DFT results

crystal	space group	case	method	result	observed
monoclinic indium gallium aluminum antimonide InGa4AlSb6	Cm	-	r2SCAN	shortest bond length from Sb to its first coordination sphere 2.643 Å; longest Sb bond length in the first coordination shell 2.814 Å	-
monoclinic intermetallic NbW2Mo3	C2/m	-0.8% biaxial strain in the (001) plane	PBEsol	DOS near EF (about ±0.2 eV) 0.470 states/eV per atom	-
cubic titanium aluminum nitride Ti3AlN	Pm-3m	-	PBEsol	a 4.086 Å; calculated density 4.494 g cm⁻³; average distance from each atom to its closest neighbor 2.212 Å; shortest bond length from Al to its first coordination sphere 2.889 Å; longest Al bond length in the first coordination shell 2.889 Å	a = 4.112 Å (powder)
cubic intermetallic PtCuCo	F-43m	-	PET-OMat-S (machine-learned potential)	lowest zone-centre optic mode frequency (negative when imaginary) 133.8 1/cm	-